First-principles data

When the (111) surface of ScFe2 [Fd-3m] is calculated with DFT-r2SCAN, the surface energy γ is 2.10 J m⁻². When YCrTeO6 [P-31c] is calculated with r2SCAN+U, the calculated band gap is 3.23 eV. When K2MgNiF6 [Fm-3m] is calculated with r2SCAN+U, the ΔHf is -3.13 eV per atom. When MnNi6As [Fm-3m] is calculated with DFT-r2SCAN, the mean surface energy of the equilibrium morphology is 1.859 J m⁻², the largest {hkl} Wulff area fraction is 54 %, the Wulff shape flatness is 1, the elongation ratio of the Wulff shape is 1, the Wadell sphericity of the Wulff polyhedron is 0.94 and the formation energy E_f of 5 nm NPs is 0.022 eV per atom. When Mg3SbN [Pm-3m] is calculated with DFT-r2SCAN, the calculated band gap is 1.22 eV. When Mg3SbN (Pm-3m) is measured, the smallest direct gap is 1.3 eV (film, 295 K, optical absorption onset). When the (110) facet of perovskite CaMoO3 is calculated with r2SCAN+U+rVV10, the surface energy γ is 1.50 J m⁻². When the (111) facet of CrB-type NbB (slab: large) is calculated with DFT-r2SCAN, the hydrogen adsorption energy calculated with the r²SCAN functional is -0.70 eV, the nitrogen adsorption energy calculated with the r²SCAN functional is -2.33 eV and the hydrogen adsorption energy minus nitrogen adsorption energy with the r2SCAN meta-GGA functional is 1.627 eV. When Ba4Lu6O13 [Iba2] is calculated with DFT-r2SCAN, the bulk modulus is 107 GPa. When InGaO3 [R-3] (carriers: electrons) is calculated with HSE06 with spin-orbit coupling where it matters, at 300 K, the electron density-of-states effective mass (HSE06) is 0.23 mₑ. When Ag vacancy in Ag3InGa2Se6 [I-4] is calculated with the study of a defect (r2SCAN+rVV10, against HSE06's band edges), the ΔHf of the defect at EF = E_VBM + Eg/2 in its most favorable growth limit is 0.10 eV. We ran DFT-r2SCAN on the (021) facet of InGaTe3 [Cc] and found that its surface energy γ is 0.34 J m⁻². When Ca3BN3 [P4/mmm] is calculated with the study of doping limits (r2SCAN, against HSE06's band edges), the CBM energy minus n-type Fermi-level pinning energy is -0.76 eV, the Fermi-level limit for hole doping, measured upward from the top of the valence band is -0.01 eV and the larger of the doping-limit offsets EC − E_lim(n) and E_lim(p) − EV is -0.01 eV. When Sm2MnTiO6 [P21/c] is calculated with r2SCAN+U, the D_calc is 6.82 g/cm3 and the energy relative to competing phases is -10 meV per atom. When the (21-31) facet of Er2GaAl3 [R-3m] is calculated with DFT-r2SCAN, the surface energy γ is 1.46 J m⁻². When Ta3TeI4Br3 [P3m1] (spin-unpolarized) is calculated with HSE06+D3, the ΔHf is -0.67 eV per atom. We ran r2SCAN+rVV10 on Cs8Au8CrI15Br8 [P1] and found that its bulk modulus is 16 GPa. We ran DFT-r2SCAN on Ti8C4O3 [C2/m] and found that its atomic volume is 10.5 A^3/atom. We ran r2SCAN+rVV10 on the (043) surface of In15AlSb16 [Cm] and found that its surface energy γ is 0.51 J m⁻². When CuScSnS3 [Cmc21] is calculated with r2SCAN+rVV10, the bulk modulus is 48 GPa. When the (021) facet of Pt2PdSi [Cmcm] is calculated with DFT-r2SCAN, the surface energy γ is 1.54 J m⁻². When Pt5Ge2 [C2/c] is calculated with DFT-PBEsol, the atomic volume is 15.8 A^3/atom. When HfIrGa [P-62m] is calculated with DFT-PBEsol, the D_calc is 14.90 g/cm3, the energy relative to competing phases is -67 meV per atom and the N(EF) is 0.38 per eV per atom. When the (0001) facet of BiCuP2S6 [R-3] is calculated with r2SCAN+rVV10, the surface energy γ is 0.13 J m⁻². When Na3CuO2 [P42/mnm] is calculated with DFT-r2SCAN, the D_calc is 2.73 g/cm3, the energy relative to competing phases is -4 meV per atom and the cohesive energy is 3.38 eV per atom. We ran DFT-PBEsol on FeCoSi2 [P21] and found that its net magnetic moment μ is 0.25 μB per atom. When the (20-23) surface of ScAuGe [P63mc] is calculated with DFT-PBEsol, the surface energy γ is 1.42 J m⁻². When a neutral Ag vacancy defect in sylvanite (AgAuTe4) (Ag-rich) is calculated with r2SCAN+rVV10, the E_f is 0.70 eV. We ran r2SCAN+U on La16YNi7Ir8O48 [P-1] and found that its bulk modulus is 171 GPa. When Ti3C2Sb [P63/mmc] is calculated with DFT-r2SCAN, the modulus of elasticity in shear is 97 GPa and the Young's modulus is 245 GPa. When the (001) facet of BiS2 [C2/m] is calculated with r2SCAN+rVV10 (remark: from the mean of two unlike faces), the electron affinity χ from a semilocal functional is 3.80 eV and the semilocal IP is 5.06 eV. When LaY3Mn4Si4 [P4mm] is calculated with DFT-r2SCAN, the bulk modulus is 79 GPa. We ran DFT-r2SCAN on B at an interstitial site in Zr3PbO [Cmcm] and found that its net cell magnetic moment change ΔM for one added B atom is 0.00 μB.